{"compound": "ordered Mg0.5Zn0.5Cl2", "space_group": "#7", "method": "LAK", "remark": "doubtful: it includes the strain energy of another functional's geometry", "energy of mixing from ZnCl2 and MgCl2 in the Pna21 structure [meV/atom]": 1.227}
{"compound": "Pt3Cu", "space_group": "Pmmm", "system": "(110) surface, 6.8 Å film", "method": "MACE-MPA-0 (machine-learned potential)", "surface energy [J/m²]": 1.46}
{"compound": "ScAlGaN3", "space_group": "#15", "method": "DFT (PBE)", "formation energy [eV per atom]": -0.95}
{"compound": "ZrTi2N3", "space_group": "C2/m", "system": "(100) surface, 13.0 Å film", "method": "r2SCAN meta-GGA", "mean distance to the nearest neighbour [Å]": 2.104, "distance between the film's outermost nuclei [Å]": 10.97, "shortest distance between two atoms [Å]": 1.986}
{"compound": "Ti2PbBiO6", "space_group": "#146", "system": "atomically thin sheet, number of layers: 1", "method": "rVV10", "formation energy [eV per atom]": -2.25}
{"compound": "theta-aluminum oxide", "system": "(100) slab, d_slab = 11.5 Å", "method": "PBE+D3", "ionization potential [eV]": 6.92}
{"compound": "indium monotelluride", "space_group": "#140", "system": "(101) slab, d_slab = 10.8 Å", "method": "DFT (PBEsol)", "surface energy [J/m²]": 0.42}
{"compound": "NiPSe2S", "system": "atomically thin sheet", "method": "DFT (PBE)", "remark": "not the ground state", "calculated band gap [eV]": 0.00}
{"compound": "Li2AgIn", "space_group": "#216", "system": "(110) slab, d_slab = 11.5 Å", "method": "WC", "remark": "doubtful: it includes the strain energy of another functional's geometry", "surface energy [J/m²]": 0.87}
{"compound": "1T-hafnium disulphide", "system": "atomically thin sheet, number of layers: 1", "method": "r2SCAN meta-GGA", "remark": "doubtful: it includes the strain energy of another functional's geometry", "formation energy [eV per atom]": -1.81}
{"compound": "NiWO4", "space_group": "P2/c", "method": "revPBE", "largest spin moment on one atom [μB]": 1.576, "experiment": "ordered moment = 2.25 μB (for Ni, by neutron diffraction, on a single crystal)"}
{"compound": "dimanganese phosphide", "space_group": "#189", "system": "As atom occupying a P lattice site (site 2 of 2), dopant: As, 16.7%", "method": "DFT (PBE)", "remark": "doubtful", "lattice constant a [Å]": 6.093, "lattice constant c [Å]": 3.324}
{"compound": "InGaPAs", "space_group": "P3m1", "system": "(11-20) surface, 4.1 Å film", "method": "HSEsol", "calculated smallest direct gap [eV]": 2.421}
{"compound": "LAO", "space_group": "#74", "method": "MACE-MPA-0 (machine-learned potential)", "formation energy [eV per atom]": -3.47, "experiment": "LaAlO3 (perovskite, R-3c): formation enthalpy = -1801.6 kJ/mol (298 K)"}
{"compound": "InGaAl2O6", "space_group": "R3", "method": "r2SCAN meta-GGA", "energy of mixing from GaAlO3 and InAlO3 in the R3 structure [meV/atom]": 3.182}
{"compound": "ordered PtGe0.5Si0.5", "space_group": "#51", "system": "neutral Pt-site vacancy (next to 2 Ge and 4 Si), 32-atom simulation cell, with respect to the elemental phases", "method": "r2SCAN meta-GGA", "remark": "doubtful: it includes the strain energy of another functional's geometry", "formation energy [eV]": 2.00}
{"compound": "α-MgCl2", "space_group": "R-3m", "system": "sheet, 1 layer", "method": "PBEsol+D3", "calculated smallest direct gap [eV]": 6.328, "experiment": "bulk MgCl2 (R-3m): band gap = 7.5 eV (estimated from Cl K X-ray emission and absorption spectra)"}
{"compound": "6R-calcium disilicide", "system": "Sr atom occupying a Ca lattice site, substituted fraction x = 1/8", "method": "DFT (PBE)", "substitution energy [eV]": 0.15}
{"compound": "Ti2CN", "space_group": "#166", "system": "neutral C-site vacancy, 28-atom simulation cell, with respect to the elemental phases", "method": "DFT-LDA", "remark": "doubtful: it includes the strain energy of another functional's geometry", "formation energy [eV]": 0.85}
{"compound": "Li2TaNbO6", "space_group": "R3", "system": "Na substituting for Li (site 1 of 2), 1 in 8", "method": "HSE06@PBE", "calculated widest gap near the Fermi level [eV]": 5.328, "calculated gap between filled and empty levels [eV]": 5.328}
{"compound": "TaSiC2", "space_group": "#156", "system": "Ga atom occupying a Si lattice site (site 1 of 2), substituted fraction x = 1/8", "method": "DFT (PBE)", "density of states within about 0.4 eV of the Fermi level [states/eV per atom]": 0.215}
{"compound": "InGaTe5", "space_group": "#82", "method": "DFT (PBE)", "volume [Å³ per atom]": 35.0}
{"compound": "RuTeSe", "space_group": "Pmn21", "system": "(010) surface, 6.2 Å film", "method": "PET-MAD-S 1.6 (machine-learned potential)", "surface energy [J/m²]": 0.96}
{"compound": "Na2MnCoAs2", "space_group": "#115", "system": "neutral Na-site vacancy, 24-atom simulation cell, with respect to the elemental phases", "method": "DFT (PBEsol)", "remark": "doubtful", "formation energy [eV]": 0.71}